Computed values

Calculations on magnesium peroxide in Pa-3 (compare: mixture) with DFT-LDA yield a theoretical Eg (LDA) of 4.10 eV. Experiment gives MgO2 (Pa-3) an optical gap of 4.41 eV (nanostructure, UV-Vis absorption). With DFT-LDA, we obtain for Li4Ni3GaGe2 in R3m (compare: mixture) a theoretical Eg (LDA) of 0.00 eV. Calculations on gadolinium oxyhydroxide in Pmn2₁ (compare: structure) with DFT-LDA yield a theoretical Eg (LDA) of 3.36 eV. With DFT-LDA, we obtain for Th₃Pb₂O₈ in I4/mmm (compare: mixture) a theoretical Eg (LDA) of 2.46 eV.